Benchmark for MnP-type ZrTe

### Volume
| source | value | notes |
|---|---|---|
| HSE06 hybrid DFT | 24.23 Å³/atom | calculated |
| DFT-LDA | 23.5 Å³/atom | calculated |
| SevenNet-0 (machine-learned potential) | 24.84 Å³/atom | calculated |
| PET-OMAD-S (machine-learned potential) | 23.83 Å³/atom | calculated |
| revTPSS | 24.07 Å³/atom | calculated |
| PET-MAD-S 1.6 (machine-learned potential) | 24.85 Å³/atom | calculated |
| rVV10 | 25.53 Å³/atom | calculated |
| r²SCAN+rVV10 | 24.48 Å³/atom | calculated |
| DFT (PBE) | 24.73 Å³/atom | calculated |
| MS-PBEl | 24.36 Å³/atom | calculated |
| PET-OMat-S (machine-learned potential) | 24.65 Å³/atom | calculated |
| vdW-DF-cx | 24.38 Å³/atom | calculated |
| DFT (PBEsol) | 23.73 Å³/atom | calculated |
| r2SCAN meta-GGA | 24.78 Å³/atom | calculated |
| expt. | 24.20 Å³/atom | 293 K, diffraction |